Computed values

r2SCAN predicts that Ru₃Co₂Ni₃ (space group P4̄m2) has a magnetic moment of 0.88 μB/atom. PBE gives InGaAl₂O₆ (space group R3) (under biaxial strain of +1.6% in the (0001) plane) a calculated bandgap energy of 2.66 eV. PBEsol predicts that BaSeO₄ (space group F4̄3m) has a cell volume per atom of 17.9 A^3/atom. When BaSeO4 (Pnma) is measured, the volume is 15.65 Å³/atom (diffraction). GLLB-SC gives dolomite-type BaB2TiO6 (space group R-3) (+2% uniaxial strain along [0001]) a calculated bandgap energy of 4.93 eV. HSE06 predicts that CuAl₂Se₄ (space group Fd3̄m) has a calculated bandgap energy of 0.00 eV. WC gives Cu₂O (space group Pn3̄m) a calculated bandgap energy of 0.51 eV. As measured, it has a band gap of 2.06 eV (cuprite). HSE06 predicts that Cd3HgS4 (space group Cm) has a calculated minimum direct energy gap of 1.455 eV. PBEsol predicts that In5P2Sb3 (space group R3m) (-1.5% biaxial strain in the (11-20) plane) has a strain perpendicular to the (112̄0) plane of 1.209 %. PBE predicts that Sm₂TiAlO₆ (space group P4/mmm) (under 4.5 GPa pressure) has a lattice constant a of 3.831 angstrom, a c lattice constant of 7.608 angstrom, a mass per unit volume of 7.011 g/cm³, an avg. NN distance r_NN of 2.043 angstrom, a minimum distance from O to its nearest neighbors of 1.869 angstrom and a maximum distance from O to its first-shell neighbors of 1.935 angstrom. rev-vdW-DF2 gives TiMoTe4 (space group C2/m) (-2% uniaxial strain along [010]) a maximum distance from Ti to its first-shell neighbors of 2.784 angstrom and a mean transverse strain ε_trans of 0.531 %. PBE predicts that Ca₈ZnCdO₁₀ (space group R3̄m) has an electron effective mass of 0.85 mₑ. PBEsol predicts that B2 LiPd has a mass per unit volume of 7.296 g/cm³, an avg. NN distance r_NN of 2.559 angstrom, a lattice constant a of 2.955 angstrom and an average Pd-site bond length (8 nearest neighbors) of 2.559 angstrom. As measured, LiPd (Pm-3m) has a = 2.986 Å (diffraction). PBE gives HfTiSi₂ (space group P2₁/m) ((100) biaxial strain, ε_∥ = +3%, ε_⊥ = 0) an electronic density of states near the Fermi level (within about 0.2 eV) of 0.306 states/eV per atom, an E_strain of 28.38 meV atom⁻¹ and an average in-plane stress (tensile positive) of 9.064 GPa. PBEsol predicts that Mn5FeSn2 (space group Amm2) (+1% uniaxial strain along [010]) has an electronic density of states near the Fermi level (within about 0.2 eV) of 0.803 states/eV per atom, a DOS spin polarization near E_F of 20.05 %, a highest spin magnetic moment among all atomic sites of 1.638 μB, an E_strain of 0.824 meV atom⁻¹ and a tension-positive uniaxial stress of 1.989 GPa. PBEsol gives NbP (space group Pnma) a cell volume per atom of 15.8 A^3/atom. PET-OMat-S (machine-learned potential) gives Pt₇Li (space group Fm3̄m) a bulk modulus B of 208 GPa. PET-OMAD-S (machine-learned potential) predicts that TaSn₂S₅Se (space group P3m1) (remark: doubtful: it includes the strain energy of another functional's geometry) has an E_form of -0.59 eV atom⁻¹. PBE gives Sn₃Bi₂ (space group Pn3̄m) (+4.5% [111] uniaxial strain, lateral dimensions fixed) an avg. NN distance r_NN of 3.213 angstrom, a minimum distance from Bi to its nearest neighbors of 3.211 angstrom and a maximum distance from Bi to its first-shell neighbors of 3.234 angstrom. r2SCAN gives Ti₄VCN₄ (space group Immm) (under biaxial strain of -0.5% in the (001) plane) a lattice constant a of 2.975 angstrom, a lattice parameter b of 4.194 angstrom, a c lattice constant of 15.04 angstrom, a mass per unit volume of 5.495 g/cm³, an avg. NN distance r_NN of 2.095 angstrom and a minimum distance from Ti to its nearest neighbors of 2.091 angstrom. PBE gives Ti₄AlN₃ MAX phase a lattice constant a of 2.994 angstrom, a c lattice constant of 23.48 angstrom, a mass per unit volume of 4.747 g/cm³ and an avg. NN distance r_NN of 2.187 angstrom. When it is measured, a = 2.988, c = 23.372 Å (Rietveld refinement of neutron and X-ray powder diffraction) and the density is 4.7 g/cm³ (413 MAX phase). PBEsol gives NbO₂ (space group I4₁/a) (under biaxial strain of -0.75% in the (001) plane) a strain perpendicular to the (001) plane of 0.624 %. PW91 gives AgNiSbBr (space group R3m) (under 4.5 GPa pressure) an electronic density of states near the Fermi level (within about 0.2 eV) of 0.580 states/eV per atom and an average band velocity magnitude at E_F of 3.758 10⁵ m/s. PBE gives Fe23B3C3 (space group R3m) a lattice constant a of 7.442 angstrom and a c lattice constant of 18.24 angstrom. PBEsol gives BaSiO3 (space group Amm2) (-1% biaxial strain in the (001) plane) a cell volume per atom of 13.0 A^3/atom. PBE gives ScAs (space group Fm-3m) (on the lattice of ScP) an electronic density of states near the Fermi level (within about 0.2 eV) of 0.135 states/eV per atom. MACE-MPA-0 (machine-learned potential) gives Cd₃HgS₂Se₂ (space group Pmm2) (under biaxial strain of +1.5% in the (100) plane) an E_strain of 2.769 meV atom⁻¹ and an average in-plane stress (tensile positive) of 1.039 GPa. WC gives GaY₂As₃ (space group Cmcm) (under 6 GPa pressure) an electronic density of states near the Fermi level (within about 0.4 eV) of 0.209 states/eV per atom. SevenNet-l3i5 (machine-learned potential) gives Ba3ZnP2O (space group P4/mmm) a cell volume per atom of 31.2 A^3/atom. PBE predicts that w-BN (-2.4% [11̄00] uniaxial strain) has a cell volume per atom of 5.9 A^3/atom. In experiments on unstrained BN (F-43m), the volume is 5.91 Å³/atom (diffraction). PBEsol gives Ga₄AlAs₄Sb (space group Imm2) (-2.4% [001] uniaxial strain) a calculated minimum direct energy gap of 0.354 eV. MACE-MPA-0 (machine-learned potential) gives InAlN₂ (space group Pmn2₁) (under 1.5 GPa pressure) a cell volume per atom of 12.9 A^3/atom. rigid-ion Morse (force field) gives MgZnO₂ (space group P3m1) (-2.25% [112̄0] uniaxial strain, lateral dimensions fixed) an E_strain of 3.690 meV atom⁻¹ and a tension-positive uniaxial stress of -4.498 GPa.